First-principles data

- HfTe5, neutral Hf-on-Te antisite (site 5 of 5) in a sheet, 30-atom cell, Hf-rich: LDA (remark: doubtful: it includes the strain energy of another functional's geometry) E_form -0.8 eV
- RbKIn2Sb2H2 in Pm: HSE06 atomic volume 30 A^3/atom
- TaNb3C2N2 in P-6m2, (11-20) surface, 4.5 Å film: r²SCAN average distance from each atom to its closest neighbor 2.029 Å, geometric slab thickness excluding atomic radii 3.010 Å, minimum distance between any two atoms 1.966 Å
- Sr2NiO3Cl, (100) film, about 8 Å thick: HSE12 largest single-site spin moment (m_max) 1.173 μ_B
- Sr2Pd5Au5 in Pmmm, Ag substituting for Au (12-fold site), 1 in 10: PET-OMAD-S (machine-learned potential) energy of substitution 0.3 eV
- tetragonal RhPdIn2 in #123: PBEsol density of states within about 0.4 eV of the Fermi energy 0.450 states/eV per atom
- monoclinic La4Pt2Pd6Al7Ni in #5, dopants close together: r²SCAN+SOC density of states within about 0.4 eV of the Fermi energy 0.659 states/eV per atom
- hexagonal SrP in #189: r²SCAN a-axis length 8.077 Å, unit-cell parameter c 6.052 Å; vs experiment: a = 8.04, c = 6.031 Å (diffraction)